DFT results

[SevenNet-0 (machine-learned potential)] SrTiO3 [Pm-3m, No. 221], using the SrFeO3 cell parameters: shear modulus (Hill average) = 104.0 GPa, Young's modulus (Hill average) = 262.7 GPa, elastic constant C11 = 332.2 GPa, elastic constant C12 = 111.2 GPa, elastic constant C44 = 99.87 GPa, Poisson's ratio (Hill average) = 0.263 [experimental value: unstrained SrTiO3 (Pm-3m): shear modulus 115 GPa, Young's modulus 285 GPa, C12 102.5 GPa (single crystal, 293 K, ultrasonic), Poisson's ratio 0.232 (bulk); unstrained SrTiO3 (cubic perovskite, Pm-3m): C11 317.6 GPa (single crystal, 295 K), C44 123.5 GPa (single crystal, 295 K)]
[MACE-MPA-0 (machine-learned potential)] fluorite-type PtAl2: shear modulus (Hill average) = 36.96 GPa, Young's modulus (Hill average) = 100.3 GPa, elastic constant C11 = 152.6 GPa, elastic constant C12 = 99.71 GPa, elastic constant C44 = 46.22 GPa
[MACE-MPA-0 (machine-learned potential)] K2TaVO6 [P4/mmm, No. 123]: shear modulus (Hill average) = 113.5 GPa, Young's modulus (Hill average) = 280.0 GPa, elastic constant C11 = 361.7 GPa, elastic constant C12 = 79.52 GPa, elastic constant C13 = 80.67 GPa, elastic constant C33 = 370.3 GPa
[PET-MAD-S 1.6 (machine-learned potential)] SiGeSeS3 [P1, No. 1]: shear modulus (Hill average) = 17.64 GPa, Young's modulus (Hill average) = 43.30 GPa, Poisson's ratio (Hill average) = 0.227, longitudinal speed of sound in a polycrystal = 3.988 km/s, transverse speed of sound in a polycrystal = 2.369 km/s, elastic Debye temperature = 269.7 K